DFT results

- tetragonal As1 Li2 S4 Zn1 (I-42m): PET-OMAD-S (machine-learned potential) E$_{form}$ -0.68 eV atom⁻¹
- SnCaN2 (I-42d, No. 122): r2SCAN+D3(BJ)-ATM volume per atom 15.5 Å3/atom
- tetragonal Ag$_{3}$Pt intermetallic (I4/mmm): r2SCAN+SOC density of states N(E) averaged over approximately E$_{F}$ ± 0.2 eV 0.291 states/eV per atom, avg. Fermi velocity v$_{F}$ 8.919 10⁵ m/s
- TeOF2 (Pca21): r2SCAN+D3(BJ) volume per atom 16.1 Å3/atom; vs experiment: TeOF2 (P21): volume = 15.07 Å³/atom (diffraction)
- HfZrZnGa (I-4m2): WC density of states N(E) averaged over approximately E$_{F}$ ± 0.2 eV 0.718 states/eV per atom, avg. Fermi velocity v$_{F}$ 3.870 10⁵ m/s
- orthorhombic ordered WSi$_{0.5}$Ge$_{0.5}$ (Cmmm), fixed Ti$_{2}$SiGe cell: DFT-r2SCAN density of states N(E) averaged over approximately E$_{F}$ ± 0.2 eV 0.718 states/eV per atom, avg. Fermi velocity v$_{F}$ 5.779 10⁵ m/s
- tetragonal scandium zirconium bismuth antimonide Sc$_{2}$Zr$_{2}$BiSb (I4mm), fixed Sc$_{2}$Ti$_{2}$BiSb cell: DFT-r2SCAN mean NN distance 2.858 Å, Zr-site bond length averaged over the 12 nearest neighbours 3.095 Å
- Ti6HfNb2In3 (Cmmm), -1.2% biaxial strain in the (001) plane: TASK density of states N(E) averaged over approximately E$_{F}$ ± 0.4 eV 0.948 states/eV per atom
- Pd2In (R3m): BEEF-vdW density of states N(E) averaged over approximately E$_{F}$ ± 0.2 eV 0.524 states/eV per atom, direction-averaged Drude plasma frequency 5.803 eV, basal-plane Drude plasma energy ħω_p 5.835 eV, ω$_{p}$ ∥ c 5.739 eV, ⟨ρλ⟩ (orientational average) 10.73 10⁻¹⁶ Ω m², (ρλ)_ab 10.04 10⁻¹⁶ Ω m²
- La2PtCu (Amm2): DFT-HSE06 (remark: doubtful: it includes the strain energy of another functional's geometry) E$_{form}$ -0.72 eV atom⁻¹
- orthorhombic magnesium yttrium nitride MgY$_{3}$N (Pmmm): DFT-HSE06 volume per atom 23.7 Å3/atom
- triclinic Al1 O1 P1 Te3 (P1): PBEsol+D3(BJ) effective mass of electrons 0.61 m0
- tetragonal lanthanum platinum magnesium nitride La$_{2}$PtMgN (P4/mmm): DFT-HSE06 E$_{form}$ -0.95 eV atom⁻¹
- monoclinic yttrium scandium oxide YScO$_{4}$ (Cm), 3 GPa: mBEEF volume per atom 11.7 Å3/atom
- orthorhombic Fe3 Os1 Ru2 Ta3 Zn3 (Imm2): DFT-r2SCAN magnetization M 0.23 Bohr magnetons per atom
- trigonal lithium gadolinium arsenide Li$_{3}$GdAs$_{2}$ (P-3m1): DFT-PBEsol unit-cell edge length a 4.210 Å, c-axis lattice parameter 6.730 Å, theoretical density 5.270 g cm⁻³, mean NN distance 2.614 Å
- tetragonal yttrium rhodium phosphide YRh$_{3}$P (I4mm): DFT-HSE06 volume per atom 16.2 Å3/atom
- tetragonal scandium ruthenium cobalt carbide ScRuCo$_{2}$C (P4/mmm), (001) biaxial strain, ε = +2%: DFT-HSE06 magnetization M 0.52 Bohr magnetons per atom
- tetragonal cesium sodium osmium oxide CsNaOsO$_{4}$ (I-4), (100) biaxial strain, ε = -1%: DFT-r2SCAN ΔE vs. the undeformed cell 0.468 meV/atom, mean in-plane stress σ$_{∥}$ (positive = tensile) -0.323 GPa
- orthorhombic Hf$_{4}$PdZn intermetallic (Cmmm): MACE-MPA-0 (machine-learned potential) min. optical phonon freq. at Γ (imag. as negative) 50.25 cm-1
- W2Mo2Si5Ge3 (I4mm): PET-OMat-S (machine-learned potential) modulus of rigidity (Hill average) 143.6 GPa, E$_{Hill}$ 343.5 GPa, frequency of the highest optical mode at Γ in the computed cell 389.2 cm-1, formation energy referenced to the P4/mmm phases of WMoGe$_{4}$ and WMoSi$_{4}$ 28.67 meV/atom, Poisson's ratio (Voigt–Reuss–Hill average) 0.196, v$_{L}$ (polycrystal) 6.530 km s⁻¹
- MgCd2S3 (P-3m1), +3% biaxial strain in the (0001) plane: DFT-PBEsol (remark: without LO-TO splitting) maximum zone-center phonon frequency (no LO-TO splitting) 295 cm-1
- rhombohedral ordered Mg$_{0.25}$Zn$_{0.75}$S$_{0.5}$Se$_{0.5}$ (R3m), uniaxially strained by +1% along [0001]: evGW0@r2SCAN theoretical direct band gap 3.034 eV
- cubic cadmium(II) selenide (F-43m), uniaxially strained by -0.8% along [111]: PET-OMat-S (machine-learned potential) ΔE vs. the undeformed cell 0.321 meV/atom, stress along the uniaxial loading direction (positive for tension) -0.434 GPa